{"compound": "PdSb2", "space_group": "Pa-3", "method": "a Pourbaix diagram (r2SCAN, with tabulated energies of ions and oxides)", "proportion of atoms other than O and H forming aqueous or gaseous species at 0.8 V and pH 1 [%]": 0.0, "volume of oxygen-bearing solid decomposition products relative to the original volume at 0.8 V and pH 1": 1.5, "Pourbaix decomposition energy at pH 1 and 0.8 V [eV atom⁻¹]": 1.28}
{"compound": "Pt3Te2Se4", "space_group": "C2/m", "method": "a Pourbaix diagram", "proportion of atoms other than O and H forming aqueous or gaseous species at 0.8 V and pH 1 [%]": 67, "volume of oxygen-bearing solid decomposition products relative to the original volume at 0.8 V and pH 1": 0.0, "Pourbaix decomposition energy at pH 1 and 0.8 V [eV atom⁻¹]": 0.33}
{"compound": "Pt3Sb2Se2", "space_group": "C2/m", "method": "a Pourbaix diagram (r2SCAN, with tabulated energies of ions and oxides)", "proportion of atoms other than O and H forming aqueous or gaseous species at 0.8 V and pH 1 [%]": 29, "volume of oxygen-bearing solid decomposition products relative to the original volume at 0.8 V and pH 1": 0.5, "Pourbaix decomposition energy at pH 1 and 0.8 V [eV atom⁻¹]": 0.55}
{"compound": "1T-PdSe2", "method": "a Pourbaix diagram (r2SCAN, with tabulated energies of ions and oxides)", "proportion of atoms other than O and H forming aqueous or gaseous species at 0.8 V and pH 1 [%]": 67, "volume of oxygen-bearing solid decomposition products relative to the original volume at 0.8 V and pH 1": 0.4, "Pourbaix decomposition energy at pH 1 and 0.8 V [eV atom⁻¹]": 0.18}